{"compound": "CuAgS2C2O6F6", "space_group": "R3", "method": "HSE06+D3(BJ)", "volume [Å³ per atom]": 13.8}
{"compound": "In2Al5As4Bi3", "space_group": "R3m", "system": "+0.8% uniaxial strain along [1-100]", "method": "HISS", "volume [Å³ per atom]": 27.8}
{"compound": "ScAlN2", "space_group": "R3m", "system": "+3% biaxial strain in the (0001) plane", "method": "BEEF-vdW", "volume [Å³ per atom]": 13.2}
{"compound": "Ag2Sn", "space_group": "Cmcm", "method": "SevenNet-0 (machine-learned potential)", "remark": "doubtful: it relaxed to a cell whose proportions differ from the given one's by over 8%", "volume [Å³ per atom]": 20.5}
{"compound": "RbNaCdF6", "space_group": "P312", "method": "optPBE-vdW", "volume [Å³ per atom]": 19.4}
{"compound": "Mg2SnGeN4", "space_group": "Pc", "method": "r2SCAN", "volume [Å³ per atom]": 12.8}
{"compound": "Zr2AgGa", "space_group": "Pmm2", "method": "PET-MAD-S 1.6 (machine-learned potential)", "remark": "doubtful", "volume [Å³ per atom]": 19.3}
{"compound": "MgGa2Ge", "space_group": "P4/mmm", "method": "PET-OMat-S (machine-learned potential)", "remark": "doubtful: it relaxed to a cell whose proportions differ from the given one's by over 8%", "volume [Å³ per atom]": 19.0}
{"compound": "CdO", "space_group": "Fm-3m", "system": "-1.2% biaxial strain in the (001) plane", "method": "MS-B86bl", "volume [Å³ per atom]": 13.4, "experimental value": "unstrained CdO (Fm-3m): volume = 12.95 Å³/atom (diffraction)"}
{"compound": "δ-Al3Ni2", "method": "HISS", "volume [Å³ per atom]": 13.3}
{"compound": "LaCu2BiO2Se2", "space_group": "P4mm", "method": "LC-ωPBE", "volume [Å³ per atom]": 17.3}
{"compound": "anti-K2NiF4-type Ba4Bi2O", "method": "HSE12+SOC", "volume [Å³ per atom]": 37.2}
{"compound": "Ta2W2CN3", "space_group": "Pmm2", "method": "r2SCAN", "volume [Å³ per atom]": 10.5}
{"compound": "Mg5STe4", "space_group": "I-4", "method": "LDA", "volume [Å³ per atom]": 30.6}
{"compound": "Sc2Nb2SnGe", "space_group": "Imma", "method": "r2SCAN+rVV10", "volume [Å³ per atom]": 20.2}
{"compound": "CdMg3STe3", "space_group": "R3m", "method": "PBEsol", "volume [Å³ per atom]": 30.6}
{"compound": "Ge5Si", "space_group": "P3m1", "system": "-0.8% uniaxial strain along [0001]", "method": "r2SCAN-L", "volume [Å³ per atom]": 22.4}
{"compound": "SrLaAgIn", "space_group": "F-43m", "method": "MACE-MPA-0 (machine-learned potential)", "volume [Å³ per atom]": 30.5}
{"compound": "rock-salt ZnO", "system": "+0.75% uniaxial strain along [001]", "method": "r2SCAN", "volume [Å³ per atom]": 9.8, "experimental value": "unstrained ZnO (P63mc): volume = 11.80 Å³/atom (diffraction)"}
{"compound": "YNi4Sn", "space_group": "Cmmm", "method": "PET-OMat-S (machine-learned potential)", "volume [Å³ per atom]": 15.2}
{"compound": "AgCuZn2", "space_group": "Pmm2", "method": "PET-OMAD-S (machine-learned potential)", "volume [Å³ per atom]": 13.8}
{"compound": "CaPt3P", "space_group": "I4mm", "method": "BEEF-vdW", "volume [Å³ per atom]": 18.1}
{"compound": "GeO2", "space_group": "I41/amd", "method": "PBEsol", "volume [Å³ per atom]": 10.5, "experimental value": "GeO2 (P42/mnm): volume = 9.22 Å³/atom (diffraction)"}
{"compound": "La2H2Te2SeS", "space_group": "Pm", "method": "MACE-MPA-0 (machine-learned potential)", "volume [Å³ per atom]": 27.7}
{"compound": "SnSiGe2", "space_group": "Pmm2", "system": "-1.6% uniaxial strain along [100]", "method": "PBEsol", "volume [Å³ per atom]": 24.6}
{"compound": "MoSTe", "space_group": "Cm", "system": "+3% uniaxial strain along [010]", "method": "PET-OMat-S+D3(BJ) (machine-learned potential)", "volume [Å³ per atom]": 21.4}
{"compound": "CdHgZn2Se4", "space_group": "P-42m", "method": "PBEsol", "volume [Å³ per atom]": 25.2}
{"compound": "Mn5Ru", "space_group": "Cmmm", "method": "SevenNet-0 (machine-learned potential)", "remark": "doubtful: it relaxed to a cell whose proportions differ from the given one's by over 8%", "volume [Å³ per atom]": 11.2}
{"compound": "Ag2FeVS4", "space_group": "Amm2", "method": "PBEsol", "remark": "not the ground state", "volume [Å³ per atom]": 19.8}
{"compound": "CuPb2As3", "space_group": "Cc", "system": "-1.5% biaxial strain in the (010) plane", "method": "HSE06", "volume [Å³ per atom]": 26.9}
{"compound": "CaZrPbO5", "space_group": "P-1", "system": "+1.2% uniaxial strain along [100]", "method": "r2SCAN+rVV10", "volume [Å³ per atom]": 14.1}
{"compound": "KGaO2", "space_group": "Pna21", "method": "HISS", "volume [Å³ per atom]": 15.3, "experimental value": "KGaO2 (Pbca): volume = 15.07 Å³/atom (diffraction)"}